Computed values

## Rb4MnO3 (P-1, #2)
DFT (r2SCAN) results
maximum site-projected spin moment: 4.260 Bohr magnetons

## LiLa2RuO6 (P21/c, #14)
HSE06@PBE results
maximum site-projected spin moment: 1.926 Bohr magnetons
experiment: ordered moment 2.2 μB (powder, for Ru, neutron diffraction)

## Rb2Mn3Ge5O14 (P1, #1)
DFT (r2SCAN) results
maximum site-projected spin moment: 4.510 Bohr magnetons

## Ru4CoNiAl6 (Cmmm, #65)
DFT (r2SCAN) results
maximum site-projected spin moment: 0.848 Bohr magnetons